Simulation summary

Compound & Space group & System & Theory & Remark & Result & measured \\
\hline
ScAl$_3$ (scandium trialuminide) & R$\bar{3}$m & - & hybrid DFT (HSE06) & - & D(E) averaged from about 0.4 eV below to about 0.4 eV above E$_F$ 0.285 states/eV per atom & - \\
delafossite YCuO$_2$ & R$\bar{3}$m & - & DFT (r2SCAN) & - & volume per atom 15 Å³ per atom & - \\
Bi$_4$Se$_4$Br$_3$Cl & Cm & - & DFT (LDA) & - & hole eff. mass (directional harmonic avg.) 0.672 m_0 & - \\
rock-salt SnAs & Fm-3m & - & DFT-PBEsol & - & volume per atom 23 Å³ per atom & - \\
LiICl2 & R-3m & - & hybrid DFT (HSE06) & without LO-TO splitting & highest Γ-point phonon frequency 488 1/cm & - \\
HgGeF6 & R-3 & - & RPA@r2SCAN & doubtful: it includes the strain energy of another functional's geometry & ΔH$_f$ -2.2 eV atom⁻¹ & - \\
Cd$_2$Fe$_3$Si & R$\bar{3}$m & +2.4% biaxial strain in the (0001) plane & hybrid DFT (HSE06) & without LO-TO splitting & highest Γ-point phonon frequency 390 1/cm & - \\
ZrPtO$_4$ & I4$_1$md & on the lattice of TiPtO4 & hybrid DFT (HSE06) & - & computed VBM–CBM gap 3.2 eV & - \\
Cs2GeP2 & Ibam & -3.6% biaxial strain in the (100) plane, other dimensions held & PBEsol+D3 & - & energy difference ΔE with respect to the unstrained lattice 18.63 meV per atom; average in-plane normal stress (+ tensile, − compressive) -2.811 GPa & - \\
Sc$_3$Ru$_2$Au & P4/mmm & - & r2SCAN+rVV10 & - & ΔH$_f$ -0.8 eV atom⁻¹ & - \\
MgTa$_2$S$_6$ & C2/m & - & MACE-MPA-0 (machine-learned potential) & - & ΔH$_f$ -0.8 eV atom⁻¹ & - \\
Ga$_2$B$_4$As$_3$Sb$_3$ & P3m1 & - & vdW-DF-C09 & - & electron band mass 0.16 m_0 & - \\
Ba$_3$La$_2$Y$_2$O$_9$ & R3 & - & r2SCAN+D3(BJ) & doubtful: it includes the strain energy of another functional's geometry & ΔH$_f$ -3.4 eV atom⁻¹ & - \\
Ga$_6$P$_3$AsSb$_2$ & P3m1 & - & hybrid DFT (HSE06) & - & computed smallest direct gap 0.339 eV & - \\
rhombohedral potassium iodate & - & - & DFT (LDA) & - & volume per atom 16 Å³ per atom & KIO3 (P1): volume = 17.76 Å³/atom (diffraction) \\
SnGe12Si3 & P3m1 & - & DFT (r2SCAN) & - & volume per atom 23 Å³ per atom & - \\